Compound, Symmetry, Case, expt., Functional, Remark, Result
Sc2YInAl2N6, P1, -, -, LDA, -, computed widest band gap in the vicinity of the Fermi level 2.396 eV; computed gap between the highest occupied and lowest unoccupied levels 2.396 eV
delta-titanium hydride, Fm-3m, "neutral V_Ti, 48-atom simulation cell", -, PBE, -, density of electronic states g(E) within roughly 0.4 eV on either side of the Fermi level 0.406 states/eV per atom
Ga2AsSb, P3m1, "(11-20) surface, 6.2 Å film", -, PBEsol, -, surface energy 0.53 J/m^2
Co2Ni2Cu, -, "(001) film, about 12 Å thick (on the ordered crystal's own axes), with Ru for the outermost Co", -, PBE, -, total magnetic moment per atom 0.55 μB/atom
W2Mo2S5Se3, Cm, "sheet, 1 layer", -, optB88-vdW, doubtful, ionization potential (IP) 5.52 eV
ferroelectric lithium niobate (11-20) surface, R3c, slab thickness = 10.4 Å, LiNbO3 (R3c): electron affinity = 1.5 eV, LDA, -, CBM depth below vacuum 3.90 eV
TaTi3C4, C2/m, -, -, GFN1-xTB (tight binding), -, volume 9.4 Å³ per atom
Hg5SeTe4, Cm, "(010) surface, 9.1 Å film", -, PBE+D3(BJ), -, computed bandgap 0.75 eV
CuTiGe (100) surface, Cmcm, slab thickness = 3.8 Å, -, PBE, -, density of electronic states g(E) within roughly 0.2 eV on either side of the Fermi level 0.729 states/eV per atom
beta-silicon nitride (0001) surface, P6_3/m, slab thickness = 7.3 Å, bulk Si3N4 (amorphous): band gap = 5.0 eV (approximate value), PBE0@PBE, -, computed bandgap 4.01 eV
rock-salt lead selenide, -, "P_Se, 1/16 substitution", -, r²SCAN, -, a-axis length 6.151 Å; average bond length at the dopant site (6 nearest neighbors) 2.956 Å; relative change in volume per atom -1.320 %
CdPbSnS3, Pm, -, -, PBE, -, heat of formation -0.48 eV atom⁻¹
AuCuAl2O4, P-6m2, "neutral V_O (next to 3 Al and 1 Cu), 32-atom simulation cell", -, HSE06, -, computed widest band gap in the vicinity of the Fermi level 2.052 eV; computed gap between the highest occupied and lowest unoccupied levels 2.052 eV
anti-rutile dititanium nitride, -, "neutral N_i, Ti-rich limit, 24-atom supercell", -, PBE, -, E_form 2.58 eV
ordered SnS0.5Se1.5, P2_1/m, "2D sheet, thickness of 2 layers", -, rev-vdW-DF2, -, computed bandgap 0.62 eV
Mg4ZnS5, C2/m, "(100) surface, 5.3 Å film", -, HSE06@PBE, -, ionization potential (IP) 5.81 eV
La2Co2O3Se2, I4/mmm, -, "a = 4.07, c = 18.419 Å (tetragonal 2322 layered oxyselenide, powder, diffraction)", PBEsol, not the ground state, a-axis length 3.989 Å; lattice parameter c 18.13 Å; ρ 6.927 g/cm^3; mean nearest-neighbour (NN) spacing 2.290 Å; shortest nearest-neighbor distance 1.994 Å
Ni2Cu5, C2/m, "(100) surface, 8.2 Å film", -, r²SCAN, -, surface energy 1.97 J/m^2
AgLiS (100) surface, Cmcm, slab thickness = 6.8 Å, -, PBE0@PBE, -, computed bandgap 3.74 eV
silicon (001) surface, -, "hydrogen-terminated film, 10.9 Å thick", -, r²SCAN, -, CBM depth below vacuum 3.78 eV
Ru3CoAl6, P3m1, "neutral Co_i, 30-atom simulation cell, with respect to the elemental phases", -, PET-OMat-S (machine-learned potential), -, E_form -1.72 eV
SrFCl, P63/mmc, "(11-20) surface, 8.2 Å film", -, SevenNet-0 (machine-learned potential), -, surface energy 0.49 J/m^2
rhombohedral aluminium fluoride, -, "Ni_Al, 1/8 substitution", -, PBEsol, -, ΔE_sub 8.85 eV
fluorite strontium fluoride (110) surface, -, slab thickness = 12.0 Å, -, LDA, -, mean nearest-neighbour (NN) spacing 2.408 Å; slab thickness between the outermost nuclei 10.01 Å; shortest nearest-neighbor distance 2.361 Å